DFT results

compound	symmetry	system	functional	remark	result	measured
Pt₈GeSi₃	Pm, monoclinic	-	PET-OMat-S (machine-learned potential)	without LO-TO splitting	highest-frequency Γ mode without LO–TO splitting 412 cm⁻¹	-
Hf3Nb3Al6C10	P3m1	at 10 GPa	r²SCAN	-	electronic density of states near the Fermi level (within about 0.4 eV) 0.196 states/eV per atom	-
CoPtSi₂	Pm, monoclinic	-	GGA-PBEsol	-	a-axis length 5.247 Å; lattice constant b 3.397 Å; c-axis lattice parameter 11.76 Å; density ρ 9.830 g/cm^3; nearest-neighbor distance averaged over all atoms 2.304 Å; β (conventional cell) 90.27 deg	-
Fe₂Co₃Ni₃	Pmmm, orthorhombic	-	MEAM (force field)	-	incompressibility 206 GPa	-
RbAu₃NI	P3m1, trigonal	-	PET-OMAD-S (machine-learned potential)	-	VRH shear modulus G 7.00 GPa; Young's modulus (Voigt–Reuss–Hill average) 18.83 GPa; elastic stiffness c11 48.29 GPa; elastic stiffness c12 39.24 GPa; elastic stiffness c13 12.07 GPa; elastic stiffness c33 14.01 GPa	-
LaNi₂As₂	I4/mmm, tetragonal	-	GGA-PBE	-	V/N 17.8 Å³ per atom	-
cubic perovskite BaMoO₃	Pm3̄m, cubic	-	GGA-PBEsol	-	ΔEf -2.50 eV per atom	formation enthalpy = -1227 kJ/mol (give or take 0.031, at 298 K, by bomb calorimetry and emf)
ZrAl	P4/mmm, tetragonal	-	r²SCAN	-	Debye characteristic temperature from elastic data 426.6 K	-
Ga₂Al₂AsSb₃	R3m, rhombohedral	-	GGA-PBEsol	-	V/N 27.5 Å³ per atom	-
BiVSe4	P-6m2	-	PBE+D3(BJ)	-	V/N 23.0 Å³ per atom	-
SnHfSiO₆	P2, monoclinic	-2% (001) biaxial strain	GGA-PBEsol	-	V/N 19.5 Å³ per atom	-
zinc aluminate	Fd3̄m, cubic	fixed ZnGa₂O₄ cell	SevenNet-0 (machine-learned potential)	-	VRH shear modulus G 75.74 GPa; Young's modulus (Voigt–Reuss–Hill average) 190.2 GPa; elastic stiffness c11 188.6 GPa; elastic stiffness c12 100.0 GPa; elastic stiffness c44 108.5 GPa; polycrystalline Poisson's ratio ν (Hill average) 0.255	unstrained ZnAl2O4 (Fd-3m): Young's modulus = 230 GPa (ceramic); unstrained ZnAl2O4 (gahnite, Fd-3m): shear modulus = 95.1 GPa (Voigt-Reuss-Hill average, Brillouin scattering); unstrained ZnAl2O4 (spinel, Fd-3m): C11 = 295 GPa (single crystal, 298 K, Brillouin scattering), C12 = 163 GPa (single crystal, 298 K, Brillouin scattering), C44 = 139 GPa (single crystal, 298 K, Brillouin scattering)
Pt₄Au₃	R3m, rhombohedral	+2% uniaxial deformation along [0001]	DFT-LDA	-	mean transverse strain ε_trans -0.661 %	-
AsNbSe4	-	sheet, on the lattice of AsNbS4	RPBE+SOC	doubtful	E_vac − EF 4.90 eV	-
GeSi₂O₆	C222, orthorhombic	+1.6% (010) biaxial strain	HSE06@PBE	-	theoretical min. direct gap 6.316 eV	-
NbWSSe₃	P3m1, trigonal	+1% (0001) biaxial strain	r2SCAN+D3(BJ)	-	V/N 20.9 Å³ per atom	-
AgZn	P4/mmm, tetragonal	[110]–[001] shear strain: +4.5%	TPSS	-	electronic density of states near the Fermi level (within about 0.2 eV) 0.243 states/eV per atom; Fermi velocity averaged over the Fermi surface 14.31 10⁵ m/s; E_strained − E_unstrained 6.578 meV per atom; tangential stress 3.111 GPa	-
BaCaCd₄Sb₄	P2/m, monoclinic	+3% uniaxial deformation along [010]	GGA-PBE	-	a-axis length 7.852 Å; lattice constant b 4.951 Å; c-axis lattice parameter 8.202 Å; density ρ 5.803 g/cm^3; nearest-neighbor distance averaged over all atoms 3.011 Å; shortest Ca–neighbor distance in the first coordination shell 3.329 Å	-
BaTi₂HfO₆	R32, rhombohedral	at 6 GPa	GGA-PBE	-	magnetization M 0.13 μB per atom	-
Ga₂AlP₂As	P3m1, trigonal	-	GGA-PBE	-	theoretical min. direct gap 1.173 eV	-
thorium dioxide	P4₂/mnm, tetragonal	-	GGA-PBEsol	-	static εr 17.2	ThO2 (phase not stated): static permittivity = 18.9 (298 K, at 0.3 MHz)
In₂PBr	-	atomically thin sheet	GGA-PBEsol	doubtful: the k-points may have missed a band edge, or a crossing of bands	theoretical energy band gap 0.18 eV	-
W3Mn	Pm-3n	-	MACE-MPA-0 (machine-learned potential)	-	VRH shear modulus G 79.03 GPa; Young's modulus (Voigt–Reuss–Hill average) 195.7 GPa; elastic stiffness c11 277.1 GPa; elastic stiffness c12 48.45 GPa; elastic stiffness c44 61.48 GPa; polycrystalline Poisson's ratio ν (Hill average) 0.238	-
cubic scandium nitride	-	-	PW91	-	incompressibility 202 GPa	bulk modulus = 221 GPa (powder, synchrotron XRD in a diamond anvil cell to 53.9 GPa)
CsKCr₄As₄	C2/m, monoclinic	-	LAK	-	electronic density of states near the Fermi level (within about 0.2 eV) 0.353 states/eV per atom	-
WMo	R-3m	-	GGA-PBEsol	-	ΔEf 0.40 eV per atom	-
AlMoCo6	P-6m2	-	EAM (force field)	-	V/N 12.3 Å³ per atom	-
MgZn₄SSe₄	Imm2, orthorhombic	-	PET-MAD-S 1.6+D3(BJ) (machine-learned potential)	-	incompressibility 63 GPa	-
RuIr₂Co	C2/m, monoclinic	+0.8% (001) biaxial strain	BLYP	-	magnetization M 0.32 μB per atom	-
MgGeSn₂O₆	R3, rhombohedral	-	GGA-PBE	-	ΔEf -1.66 eV per atom	-
Nb₄Al₃C₆	P6₃/mmc, hexagonal	-	MACE-MPA-0 (machine-learned potential)	-	incompressibility 257 GPa	-
SrAl₂ZrO₆	Imm2, orthorhombic	-	MACE-MPA-0 (machine-learned potential)	-	V/N 10.7 Å³ per atom	-